First-principles data

* C₉H₅N (P1̄, #2), 0.5 GPa: r2SCAN+D3(BJ) V/N 10.4 Å3/atom [measured: C9H5N (P-1) at ambient pressure: volume = 11.57 Å³/atom (173 K, diffraction)]
* Ca₂La₂Pd₂CuAg (Cm, #8), 1.5 GPa: MACE-MPA-0 (machine-learned potential) V/N 24.9 Å3/atom
* Ca₃SiO (Pm3̄m, #221): PBEsol V/N 20.3 Å3/atom [measured: Ca3SiO (Pnma): volume = 20.98 Å³/atom (diffraction)]
* C₆H₈Al₂O₄ (P1̄, #2), +1% strain applied along the [001] axis: rVV10 V/N 9.8 Å3/atom
* CoSb₂O₆ (P3̄1m, #162): LDA V/N 11.0 Å3/atom [measured: CoSb2O6 (P42/mnm): volume = 11.14 Å³/atom (diffraction)]
* Sc₅Cu₄Al (P4/mmm, #123): PET-OMat-S (machine-learned potential) V/N 17.6 Å3/atom
* Na₂MnI₆ (Fm3̄m, #225): r2SCAN V/N 38.0 Å3/atom
* MoFeGa (Imm2), spins 120° spiral: PBEsol V/N 12.8 Å3/atom
* MgVO₃ (Cmcm, #63): r2SCAN V/N 13.9 Å3/atom [measured: MgVO3 (Cmmm): volume = 13.88 Å³/atom (diffraction)]
* SrLa₂SnO₆ (R3, #146), (0001)-plane biaxial strain: +2%: MACE-MPA-0 (machine-learned potential) V/N 16.6 Å3/atom
* C5H10N2NiO8 (P-1), at 4 GPa: BEEF-vdW V/N 8.7 Å3/atom [measured: C5H10N2NiO8 (P-1) at ambient pressure: volume = 9.37 Å³/atom (200 K, diffraction)]
* Ni₂In₃ (P3̄m1, #164), -1.5% strain applied along the [112̄0] axis: SevenNet-0 (machine-learned potential) V/N 18.1 Å3/atom [measured: unstrained Ni2In3 (P-3m1): volume = 17.65 Å³/atom (diffraction)]